DFT results

Q: What does r2SCAN meta-GGA give for a Zr8ON2(010) slab (No. 12)?
A: The surface energy is 1.92 J/m2.

In experiments on CsAg3Se2 (C2/m), the volume is 26.02 Å³/atom (diffraction).
Task: estimate the r2SCAN meta-GGA result for the cesium silver selenide CsAg3Se2 (No. 12).
Answer: volume 26.4 Å³/atom